{"formula": "monoclinic BiRhBr6", "sg": "#5", "xc": "rVV10", "mean atomic volume [Å³ per atom]": 31}
{"formula": "SrCaCuSb", "sg": "I-4m2", "xc": "hybrid DFT (HSE06)", "mean atomic volume [Å³ per atom]": 28}
{"formula": "K2PbSnGeSe4", "sg": "Cm", "xc": "DFT (r2SCAN)", "mean atomic volume [Å³ per atom]": 30}
{"formula": "Cd3Zn3S2TeSe3", "sg": "Pm", "xc": "PET-OMAD-S (machine-learned potential)", "mean atomic volume [Å³ per atom]": 25}
{"formula": "orthorhombic Ti5Mo3", "sg": "#25", "xc": "PET-OMAD-S (machine-learned potential)", "mean atomic volume [Å³ per atom]": 16}
{"formula": "PtO2", "sg": "Pa-3", "xc": "MACE-MPA-0 (machine-learned potential)", "mean atomic volume [Å³ per atom]": 10}
{"formula": "LaCu3Ni2", "sg": "P6/mmm", "xc": "MACE-MPA-0 (machine-learned potential)", "mean atomic volume [Å³ per atom]": 15}
{"formula": "monoclinic Hf2ZrSe6", "sg": "#12", "xc": "r²SCAN+D3(BJ)", "mean atomic volume [Å³ per atom]": 25}
{"formula": "monoclinic MnFeCo3Pd3", "sg": "#12", "xc": "MACE-MPA-0 (machine-learned potential)", "mean atomic volume [Å³ per atom]": 13}
{"formula": "hexagonal BaAgHgGa3", "sg": "#194", "xc": "hybrid DFT (HSE06)", "mean atomic volume [Å³ per atom]": 23}
{"formula": "LaRhSb2", "sg": "P4/nmm", "xc": "DFT (r2SCAN)", "mean atomic volume [Å³ per atom]": 25}
{"formula": "TaNbSn4", "sg": "I422", "xc": "PET-OMat-S (machine-learned potential)", "mean atomic volume [Å³ per atom]": 23}
{"formula": "HgGeSe", "sg": "Pmn21", "xc": "PET-MAD-S 1.6+D3(BJ) (machine-learned potential)", "mean atomic volume [Å³ per atom]": 26}
{"formula": "tetragonal La3Ni2N3P2", "sg": "#139", "xc": "hybrid DFT (HSE06)", "mean atomic volume [Å³ per atom]": 15}
{"formula": "Cs5CuBi2", "sg": "R-3m", "xc": "hybrid DFT (HSE06)", "mean atomic volume [Å³ per atom]": 48}
{"formula": "cubic TiH2", "xc": "DFT (PBEsol)", "mean atomic volume [Å³ per atom]": 7, "experiment": "volume 7.42 Å³/atom (diffraction)"}
{"formula": "USb2O6", "sg": "C2/m", "xc": "PET-OMat-S+D3(BJ) (machine-learned potential)", "mean atomic volume [Å³ per atom]": 15, "experiment": "volume 14.96 Å³/atom (diffraction)"}
{"formula": "Y2NiAs2", "sg": "P63/mmc", "xc": "PET-OMat-S (machine-learned potential)", "mean atomic volume [Å³ per atom]": 21}
{"formula": "monoclinic Co3AlCu3", "sg": "#8", "xc": "MACE-MPA-0 (machine-learned potential)", "mean atomic volume [Å³ per atom]": 12}
{"formula": "rhombohedral CaPdCuGa", "sg": "#160", "xc": "DFT (PBEsol)", "mean atomic volume [Å³ per atom]": 19}
{"formula": "RbLiCl2", "sg": "Cmcm", "xc": "DFT (r2SCAN)", "mean atomic volume [Å³ per atom]": 27}
{"formula": "CoAsP", "sg": "P21/c", "xc": "hybrid DFT (HSE06)", "mean atomic volume [Å³ per atom]": 14}
{"formula": "monoclinic Sr2GaGeN", "sg": "#11", "xc": "DFT (r2SCAN)", "mean atomic volume [Å³ per atom]": 23}
{"formula": "tetragonal Y2SiS", "sg": "#141", "xc": "SevenNet-0 (machine-learned potential)", "mean atomic volume [Å³ per atom]": 23}
{"formula": "triclinic SrCuO4", "sg": "#2", "xc": "MACE-MPA-0 (machine-learned potential)", "remark": "doubtful: it relaxed to a cell whose proportions differ from the given one's by over 8%", "mean atomic volume [Å³ per atom]": 14}
{"formula": "tetragonal LaSbO2Te", "sg": "#107", "xc": "DFT (r2SCAN)", "mean atomic volume [Å³ per atom]": 20}
{"formula": "tetragonal CsRb2TcO4", "sg": "#121", "xc": "MACE-MPA-0 (machine-learned potential)", "mean atomic volume [Å³ per atom]": 23}
{"formula": "Pd4Au5", "sg": "I4/mmm", "xc": "r²SCAN+D3(BJ)-ATM", "mean atomic volume [Å³ per atom]": 16}
{"formula": "Ba2Sr2Ca3", "sg": "P-1", "xc": "PET-OMAD-S (machine-learned potential)", "mean atomic volume [Å³ per atom]": 48}
{"formula": "orthorhombic Y2GeSb", "sg": "#63", "xc": "r²SCAN+SOC", "mean atomic volume [Å³ per atom]": 26}
{"formula": "monoclinic Mg2Y2Rh4SnSi3", "sg": "#8", "xc": "DFT (r2SCAN)", "mean atomic volume [Å³ per atom]": 18}
{"formula": "monoclinic YCuSe2", "sg": "#10", "xc": "DFT (PBEsol)", "mean atomic volume [Å³ per atom]": 22}